First-principles data

Task: estimate the GGA-PBEsol result for InSc2B2N5 [Immm] (under 6 GPa).
Answer: unit-cell parameter a 2.849 angstrom, lattice constant b 4.454 angstrom, c 14.99 angstrom, density 5.172 g/cc, nearest-neighbor distance averaged over all atoms 1.891 angstrom and average distance from the B site to its 6 nearest neighbors 2.064 angstrom

Task: estimate the rev-vdW-DF2 result for Ge2Ga2Se5 [P-3m1].
Answer: unit-cell parameter a 3.835 angstrom, c 15.71 angstrom, density 5.643 g/cc and nearest-neighbor distance averaged over all atoms 2.654 angstrom

Q: What does LDA give for La2TiRuO6 [P4/mmm]?
A: The unit-cell parameter a is 3.915 angstrom, the c is 7.660 angstrom, the density is 7.393 g/cc and the nearest-neighbor distance averaged over all atoms is 2.076 angstrom.

Task: estimate the GGA-PBE result for Co2Sr2O5 [P4/mmm] (FM ordering).
Answer: unit-cell parameter a 5.539 angstrom, c 3.686 angstrom, density 5.478 g/cc and nearest-neighbor distance averaged over all atoms 2.025 angstrom

Task: estimate the PBE+U result for NaLiV2O6 [C2/c].
Answer: unit-cell parameter a 10.34 angstrom, lattice constant b 10.24 angstrom, c 5.881 angstrom and conventional-cell β 112.4 °
As measured, it has a = 10.184, b = 9.067, c = 5.832 Å (X-ray diffraction, on the paper's own axes).

Task: estimate the GGA-PBEsol result for GaMo4Se4S4 [Cm] (-1.5% strain applied along the [001] axis).
Answer: unit-cell parameter a 11.93 angstrom, lattice constant b 7.042 angstrom, c 6.824 angstrom, density 6.255 g/cc, nearest-neighbor distance averaged over all atoms 2.363 angstrom and shortest Mo–neighbor distance in the first coordination shell 2.321 angstrom

Task: estimate the GGA-PBEsol result for fcc nickel (without spin polarization).
Answer: unit-cell parameter a 3.454 angstrom, density 9.460 g/cc and nearest-neighbor distance averaged over all atoms 2.442 angstrom
Experiment gives Ni (Fm-3m) a density of 8.902 g/cm³ (99.95% pure). Experiment gives Ni (face-centered cubic, Fm-3m) a = 3.524 Å (300 K).

Task: estimate the rev-vdW-DF2 result for PbGeCSi [P3m1] (under 6 GPa).
Answer: unit-cell parameter a 3.500 angstrom, c 21.18 angstrom, density 7.093 g/cc, nearest-neighbor distance averaged over all atoms 2.196 angstrom, shortest Ge–neighbor distance in the first coordination shell 2.281 angstrom and distance from Ge to its farthest first-shell neighbor 2.416 angstrom

Task: estimate the GGA-PBEsol result for InGaSb2 [P3m1] (-4.5% uniaxial strain along [0001]).
Answer: unit-cell parameter a 4.501 angstrom, c 7.023 angstrom, density 5.767 g/cc, nearest-neighbor distance averaged over all atoms 2.670 angstrom, shortest Sb–neighbor distance in the first coordination shell 2.611 angstrom and distance from Sb to its farthest first-shell neighbor 2.767 angstrom

Task: estimate the GGA-PBEsol result for Ru3CoAl6 [P3m1].
Answer: unit-cell parameter a 4.126 angstrom, c 10.03 angstrom, density 5.885 g/cc and nearest-neighbor distance averaged over all atoms 2.471 angstrom

Q: What does GGA-PBEsol give for a sheet of Fe2AsI?
A: The unit-cell parameter a is 3.532 angstrom, the nearest-neighbor distance averaged over all atoms is 2.469 angstrom and the vertical height h between the lowest and highest atoms is 3.629 angstrom.

Q: What does GGA-PBEsol give for GeSiN2O [Cm]?
A: The unit-cell parameter a is 5.636 angstrom, the lattice constant b is 9.110 angstrom, the c is 4.994 angstrom, the density is 3.749 g/cc, the nearest-neighbor distance averaged over all atoms is 1.712 angstrom and the conventional-cell β is 90.50 °.

Q: What does GGA-PBE give for Ga6Mn3V2 [Pmmn]?
A: The unit-cell parameter a is 5.215 angstrom, the lattice constant b is 8.417 angstrom and the c is 7.388 angstrom.

Task: estimate the GGA-PBE result for NbTa2N3 [P-6].
Answer: unit-cell parameter a 5.235 angstrom, c 2.922 angstrom, density 11.90 g/cc, nearest-neighbor distance averaged over all atoms 2.090 angstrom, shortest Ta–neighbor distance in the first coordination shell 2.046 angstrom and distance from Ta to its farthest first-shell neighbor 2.169 angstrom

Task: estimate the GGA-PBE result for NiCoMoSi6 [I4mm] (biaxially strained by +1.5% in the (001) plane).
Answer: unit-cell parameter a 3.696 angstrom, c 18.68 angstrom, density 4.974 g/cc, nearest-neighbor distance averaged over all atoms 2.348 angstrom, shortest Mo–neighbor distance in the first coordination shell 2.593 angstrom and distance from Mo to its farthest first-shell neighbor 2.639 angstrom

Task: estimate the r2SCAN+D3(BJ) result for Hf3SSe5 [R3] (biaxially strained by +0.5% in the (0001) plane).
Answer: unit-cell parameter a 6.479 angstrom, c 18.45 angstrom, density 7.147 g/cc, nearest-neighbor distance averaged over all atoms 2.607 angstrom, shortest S–neighbor distance in the first coordination shell 2.537 angstrom and distance from S to its farthest first-shell neighbor 2.537 angstrom